Calculated properties

trigonal HgMg₂SSe₂ (space group P3m1, trigonal) | DFT-PBEsol | bulk modulus B: 51 GPa
orthorhombic Cd₄SSe₃ (space group Pmn2₁, orthorhombic), under 6 GPa pressure | PET-OMAD-S (machine-learned potential) | cell volume per atom: 24.9 Å³ per atom
rhombohedral AcKSe₂ (space group R3̄m, rhombohedral), biaxial ε∥ = -3%, (0001) plane | RS-DDH | calculated band gap: 3.65 eV
tetragonal BaAg₂Si₂ (space group I4/mmm, tetragonal), biaxial ε∥ = -1%, (110) plane | DFT-r2SCAN | lattice strain perpendicular to the (110) planes: 0.890 %
tetragonal Mg₄PdAl (space group I422, tetragonal) | DFT-PBEsol | cell volume per atom: 19.4 Å³ per atom
fluorite-type barium difluoride, under biaxial strain of -3% in the (001) plane, other dimensions fixed | PBE0 | calculated Eg (direct): 10.06 eV [experiment: unstrained BaF2 (Fm-3m): smallest direct gap 11.0 eV (far-UV reflectance)]
trigonal Rb₂SnCl₆ (rubidium hexachlorostannate(IV)) (space group P3̄m1, trigonal) | DFT-PBEsol | elastic stiffness constant C11: 30.27 GPa | elastic stiffness constant C12: 9.58 GPa | elastic stiffness constant C13: 1.86 GPa | elastic stiffness constant C33: 11.49 GPa | elastic stiffness constant C44: -0.23 GPa
Cd2Hg2ZnS5 (space group Imm2) | PET-OMat-S (machine-learned potential) | cell volume per atom: 25.2 Å³ per atom
tetragonal TaNbN (space group P4/nmm, tetragonal) | DFT-HSE06 | formation enthalpy: -0.78 eV atom⁻¹
cubic V₄GeSn₃ (space group P4̄3m, cubic) | AM05 (remark: not the ground state) | calculated band gap: 0.00 eV
tetragonal MnZn₃Te₄ (space group P4̄2m, tetragonal), biaxial ε∥ = +1.6%, (110) plane | DFT-PBEsol | magnetization M: 0.00 μB/atom
orthorhombic Cd₂ZnTe₃ (space group Cmc2₁, orthorhombic) | GW (G₀W₀@r2SCAN) | calculated band gap: 1.79 eV
tetragonal MgGa₂Se₄ (magnesium gallium selenide) (space group I4̄, tetragonal) | DFT-r2SCAN | ε∞ (isotropic average): 5.830 | polarization-averaged long-wavelength refractive index: 2.414
tetragonal CrFePt₂ (space group I4̄m2, tetragonal) | DFT-r2SCAN | formation enthalpy: -0.33 eV atom⁻¹
orthorhombic CdGePSb (space group I2₁2₁2₁, orthorhombic), using the CdGePAs cell parameters | PET-OMat-S+D3(BJ) (machine-learned potential) (remark: without LO-TO splitting) | ω_max(Γ): 394 cm-1
PbSn2Se3 (space group P-3m1) | DFT (LDA) | cell volume per atom: 26.3 Å³ per atom
cubic TiCo₂Ga (space group Fm3̄m, cubic), under biaxial strain of +4.5% in the (001) plane, other dimensions fixed | r2SCAN-L | average DOS within approximately ±0.2 eV of the Fermi level: 0.428 states/eV per atom | mean Fermi speed: 3.264 10⁵ m/s | spin polarization P close to the Fermi level: 78.89 % | maximum atom-resolved spin moment: 0.753 μ_B | strain energy per atom: 50.42 meV per atom | mean in-plane stress (negative in compression): 14.82 GPa
Hg2Zn4TeSSe4 (space group C2) | optB88-vdW (remark: doubtful: the gap is so narrow that the bands may be inverted) | mh* (harmonic average over directions): 0.078 m₀
triclinic CsSnS₃ (space group P1̄, triclinic) | TASK | calculated band gap: 2.46 eV [experiment: band gap 2.44 eV (triclinic)]
cubic Ba₂IrPtO₆ (space group Fm3̄m, cubic) | DFT-HSE06 (remark: not the ground state) | magnetization M: 0.28 μB/atom
orthorhombic Pb₂MgSSe₂ (space group Imm2, orthorhombic) | DFT-HSE06 | cell volume per atom: 25.5 Å³ per atom
rhombohedral In₄GaP₃As₂ (space group R3m, rhombohedral), uniaxial [112̄0] strain of +3%, laterally clamped | N12 | strain energy per atom: 7.557 meV per atom | uniaxial normal stress (compression negative): 3.224 GPa
monoclinic SrGe₂Br₃Cl₃ (space group Cm, monoclinic) | rVV10 | mh* (harmonic average over directions): 1.243 m₀ | largest normal-mode wavenumber at the simulation cell's Brillouin-zone center: 199.5 cm-1
NiCuBi2 (space group P-3m1) | DFT-r2SCAN | min. optical phonon freq. at Γ (imag. as negative): 75.42 cm-1